Calculated properties

Within GGA-PBEsol, Ti₂CoCu (space group #123) (remark: doubtful: it includes the strain energy of another functional's geometry) is found to have an enthalpy of formation of -0.2 eV atom⁻¹.
ThSbSe (space group #129) was studied in r²SCAN, where its crystallographic density Dx equals 8.890 g cm⁻³, its average nearest-neighbor distance equals 3.038 Å, its a equals 4.289 Å, its lattice parameter c equals 8.788 Å and its Se-site bond length averaged over the 5 nearest neighbours equals 3.105 Å.
Within GGA-PBEsol, Al₃Nb₃As₈ (space group #174) is found to have an enthalpy of formation of 0.0 eV atom⁻¹.
Within PET-OMAD-S (machine-learned potential), Hf₂NbCN₂ (space group #44) (remark: without LO-TO splitting) is found to have a maximum zone-center phonon frequency (no LO-TO splitting) of 641 cm⁻¹.
Nb4Se3 (space group R-3m) was studied in GGA-PBEsol, where its crystallographic density Dx equals 8.068 g cm⁻³, its average nearest-neighbor distance equals 2.645 Å, its a equals 3.274 Å, its lattice parameter c equals 40.48 Å and its Nb-site bond length averaged over the 6 nearest neighbours equals 2.697 Å.
cubic double perovskite Sr₂NiWO₆ was studied in DFT-LDA, where its magnetic moment equals 0.2 μB per atom.
A sheet of CdPb5O6 was studied in revPBE, where its conduction band minimum below the vacuum level equals 1.8 eV.
Pb₄GeSe₃Te₂ (space group #8) was studied in GGA-PBE (remark: without LO-TO splitting), where its maximum zone-center phonon frequency (no LO-TO splitting) equals 173 cm⁻¹.
Within PBE+D3(BJ), GaSbBr (space group #164) is found to have an average volume per atom of 26 Å3/atom.
A sheet of TlGaTe₂ (uniaxial ΔL/L0 = +0.75% along the in-plane direction orthogonal to a shortest lattice vector) was studied in revPBE (remark: doubtful), where its conduction band minimum below the vacuum level equals 3.9 eV.
YScO3 (space group R-3c) (at 6 GPa) was studied in r²SCAN, where its average volume per atom equals 12 Å3/atom.
In experiments on unstrained Si3N4 (β, P63/m), a = 7.604, c = 2.908 Å and the density is 3.1 g/cm³ (ceramic, hot-pressed). Within GGA-PBEsol, beta-Si3N4 (space group P63/m) (-1.6% biaxial strain in the (0001) plane) is found to have an a of 7.503 Å, a lattice parameter c of 2.932 Å, a crystallographic density Dx of 3.259 g cm⁻³, an average nearest-neighbor distance of 1.718 Å, a min. N–1NN distance of 1.713 Å and a longest N–X distance (X = first-shell neighbor) of 1.732 Å.
Within LAK, PtCo2Al6 (space group P4/mmm) (at 8 GPa) is found to have a calculated bandgap energy of 0.0 eV.
Co₂SbAsS₂ (space group #4) was studied in GGA-PBE (remark: doubtful), where its conduction-band effective mass equals 3.39 m_e.
In₄TeSe₂S (space group #160) was studied in PBE+D3(BJ) (remark: doubtful: the gap is so narrow that the bands may be inverted), where its conduction-band effective mass equals 0.07 m_e.
Experiment gives Ta2O5 (Pmmm) a volume of 12.73 Å³/atom (diffraction). Ta2O5 (space group Pmm2) was studied in PET-MAD-S 1.6 (machine-learned potential), where its average volume per atom equals 12 Å3/atom.
Sr₂HfTiO₆ (space group #25) was studied in r²SCAN, where its average volume per atom equals 13 Å3/atom.
HfNbTi₂O₈ (space group #65) was studied in HSE03, where its calculated bandgap energy equals 0.0 eV.
cubic YSn₃ was studied in GGA-PBEsol, where its DOS near EF (about ±0.2 eV) equals 0.557 states/eV per atom.
Within PET-OMat-S (machine-learned potential), a sheet of ZrSnSe₄ (+1.2% in-plane biaxial strain) is found to have a strain energy per atom of 2.494 meV per atom and a mean normal membrane stress (tension positive) of 0.754 N/m.
ordered Nb₀.₅Ta₀.₅Al₃ (space group #12) was studied in DFT-LDA, where its DOS near EF (about ±0.2 eV) equals 0.131 states/eV per atom.
Within SevenNet-l3i5 (machine-learned potential), NbZrC (space group #156) is found to have a lowest zone-centre optic mode frequency (negative when imaginary) of 152.0 cm⁻¹.
CaBPF₁₀ (space group #189) was studied in GGA-PBE, where its conduction-band effective mass equals 0.78 m_e.
Within PBE+D3(BJ), AlPN₂ (space group #187) (lattice fixed to that of AlBN₂) is found to have an average nearest-neighbor distance of 1.656 Å and a P-site bond length averaged over the 3 nearest neighbours of 1.656 Å.